Simulation summary

Cr3Si-type V3Pt, +0.8% biaxial strain parallel to (001) | PBEsol | average volume per atom 13.6 Å3/atom [experimental value: unstrained V3Pt (Pm-3n): volume 13.89 Å³/atom (diffraction)]
B3 MgTe, +1.6% biaxial strain parallel to (001) | MACE-MPA-0+D3(BJ) (machine-learned potential) | average volume per atom 33.0 Å3/atom [experimental value: unstrained MgTe (P63mc): volume 32.42 Å³/atom (diffraction)]